Simulation summary

When NaFe2Mo3O12 (No. 2) is calculated with HSE06 hybrid DFT, the theoretical VBM–CBM gap is 1.15 eV.

We ran HSE06 hybrid DFT on Rh3Al (P63/mmc) and found that its theoretical VBM–CBM gap is 0.00 eV.

When YHPo (No. 187) is calculated with HSE06 hybrid DFT, the theoretical VBM–CBM gap is 2.02 eV.

We ran HSE06 hybrid DFT on C4H6HgN8 (No. 88) and found that its theoretical VBM–CBM gap is 5.41 eV.

We ran r²SCAN+rVV10 on RbLiPdCl6 (No. 149) and found that its theoretical VBM–CBM gap is 1.80 eV.

In experiments on ZrSnS3 (Pnma), the band gap is 1.21 eV (powder, optical measurement). We ran HSE06 hybrid DFT on ZrSnS3 (Pnma) and found that its theoretical VBM–CBM gap is 1.52 eV.

When K2CdSnBr6 (R3) is calculated with r²SCAN+rVV10, the theoretical VBM–CBM gap is 2.09 eV.

When Na2B2O4(OH)4·6H2O (P-1) is calculated with HSE06 hybrid DFT, the theoretical VBM–CBM gap is 6.49 eV.

When BaCuMnSe3 (No. 11) is calculated with HSE06 hybrid DFT, the theoretical VBM–CBM gap is 0.00 eV.

We ran r2SCAN meta-GGA on Rb3K(CO3)2 (P-3m1) and found that its theoretical VBM–CBM gap is 4.00 eV.

We ran HSE06 hybrid DFT on CaTi(SO4)3 (No. 161) and found that its theoretical VBM–CBM gap is 4.04 eV.

We ran HSE06 hybrid DFT on Tl2Pt3SnS6 (P-3m1) and found that its theoretical VBM–CBM gap is 1.79 eV.

We ran HSE06 hybrid DFT on Tl2CuMnS4 (No. 70) and found that its theoretical VBM–CBM gap is 0.98 eV.

We ran r²SCAN+U on BaCr10O15 (Cmce) and found that its theoretical VBM–CBM gap is 0.31 eV.

When Bi2SbTe (No. 166) is calculated with r²SCAN+rVV10, the theoretical VBM–CBM gap is 0.00 eV.

When TiIrGe (Pnma) is measured, the band gap is 0 eV (a metal, no gap). We ran r2SCAN meta-GGA on TiIrGe (P-62c) and found that its theoretical VBM–CBM gap is 0.00 eV.